First-principles data

Calculations on Mn3Fe3SiP2 (P-6) with r2SCAN yield a volume of 11.6 Å³ per atom.
Calculations on FeUO₄ (I4₁/amd, No. 141) with r²SCAN+U yield a volume of 13.3 Å³ per atom. In experiments on FeUO4 (Pbcn), the volume is 12.42 Å³/atom (diffraction).